DFT results

[PBE] ScAlO3 in R32 (remark: without LO-TO splitting): highest zone-center phonon = 659 cm-1
[LDA] WMo3Co4 in P-6m2: density of states within about 0.2 eV of the Fermi level = 1.142 states/eV per atom, spin polarisation near the Fermi level = -9.92 %, largest spin moment on one atom = 0.387 μB
[PBEsol] Cd3Zn2S3Se2 in Cm, No. 8: calculated band gap = 0.95 eV
[RPBE] MoRuPt4Si6 in Pm: calculated band gap = 0.00 eV
[LDA] B2 MgAu, at 8 GPa: density of states within about 0.2 eV of the Fermi level = 0.256 states/eV per atom, mean Fermi velocity = 13.19 10⁵ m/s
[PBEsol] Pb2P2O7 in P21/c, No. 14, +1.5% isotropic strain within the (001) plane: volume = 15.9 Å³/atom [measured: unstrained Pb2P2O7 (P-1): volume = 13.86 Å³/atom (diffraction)]
[PBE] Mg2PBr in R3m, No. 160, -1% isotropic strain within the (11-20) plane: electron effective mass = 0.19 m_e
[PBEsol] GeSiO4 in P21/c, No. 14: hole mass (harmonic mean over directions) = 1.270 m_e
[PBEsol] SnSi5C6 in Cm, No. 8: volume = 11.2 Å³/atom
[PBEsol] Mg4SSeTe2 in Pm, No. 6, Pm chemical order, 62% hetero-pairs: volume = 28.5 Å³/atom
[PET-OMat-S (machine-learned potential)] CoAgCu2 in Pmm2, No. 25, uniaxially strained by +0.8% along [001]: energy relative to the unstrained cell = 0.238 meV/atom, uniaxial stress, positive in tension = 0.747 GPa
[MACE-MPA-0 (machine-learned potential)] TaNi2 in I4/mmm, +2.25% biaxial strain in the (100) plane, other dimensions held: lowest optical phonon at the zone centre (negative if imaginary) = 133.6 cm⁻¹
[LDA+U] Mn3TeO6 in R-3, No. 148, -2.25% biaxial strain in (11-20), no Poisson relaxation (remark: not the ground state): largest spin moment on one atom = 4.487 μB
[Tersoff (force field)] SiC in Amm2, No. 38, +2% isotropic strain within the (001) plane (remark: doubtful: the result may have an error that comes from the set-up or the analysis; without LO-TO splitting): highest zone-center phonon = 1589 cm-1 [measured: unstrained SiC (3C (zinc blende), F-43m): highest zone-centre phonon = 797.5 cm⁻¹ (292 K, FTIR reflectance)]
[LDA] rock-salt InN in Fm-3m, No. 225, at the lattice parameters of HfN: Poisson's ratio (Hill average) = 0.282, longitudinal speed of sound in a polycrystal = 7.290 km/s, transverse speed of sound in a polycrystal = 4.017 km/s, elastic Debye temperature = 596.8 K [measured: unstrained InN (wurtzite, P63mc): Debye temperature = 660 K (calorimetric, calorimetry)]
[PBE] AgInTe2 in P-4m2, No. 115, at 1 GPa: volume = 34.1 Å³/atom [measured: AgInTe2 (I-42d) at ambient pressure: volume = 33.02 Å³/atom (diffraction)]
[vdW-DF-cx] WMoS2Se2 in Pm, +1.5% biaxial strain in the (001) plane: electron effective mass = 0.70 m_e
[r²SCAN] LuYZrTa in Pmm2, No. 25, at 2 GPa: longest distance from Zr to its first shell of neighbours = 3.534 Å, change in volume = -2.451 %
[PBE] B4N3P in Cm, No. 8, +1.5% isotropic strain within the (001) plane: volume = 7.6 Å³/atom
[MACE-MPA-0 (machine-learned potential)] AuAlSSe in Pmn21: volume = 21.3 Å³/atom
[r²SCAN] hcp Cu in P63/mmc: density of states within about 0.2 eV of the Fermi level = 0.307 states/eV per atom
[PBE] RhCu in P-6m2, No. 187: density = 10.40 g/cm³, mean distance to the nearest neighbour = 2.653 Å, lattice constant a = 2.664 Å, lattice constant c = 4.324 Å, mean distance from the Rh site to its 12 nearest neighbours = 2.659 Å
[PET-MAD-S 1.6 (machine-learned potential)] SrSi in Cmcm, No. 63: formation energy = -0.56 eV/atom [measured: formation enthalpy = -103.4 kJ/mol (powder, 298 K, Knudsen effusion mass spectrometry and weight loss)]
[MACE-MPA-0 (machine-learned potential)] Fe2MnNi2 in R-3m, No. 166: formation energy = 0.04 eV/atom